Formula  Space group  System  Theory  Result  experimental value
B2 RuTi  -  -  PBE  volume 14.6 Å³/atom  volume 14.42 Å³/atom (diffraction)
sphalerite (zinc monosulfide)  -  -3% biaxial strain in the (001) plane  PBEsol  calculated bandgap energy 2.10 eV  unstrained ZnS (β, zincblende, F-43m): band gap 3.84 eV
sodium indate  R-3m  -0.75% uniaxial strain along [0001]  SevenNet-0 (machine-learned potential)  volume 12.9 Å³/atom  -
ordered Ga0.5Al0.5P  P-4m2  +2.4% biaxial strain in the (110) plane  PET-OMAD-S (machine-learned potential)  total energy per atom referenced to zero strain 8.327 meV per atom; mean in-plane stress (negative in compression) 2.691 GPa  -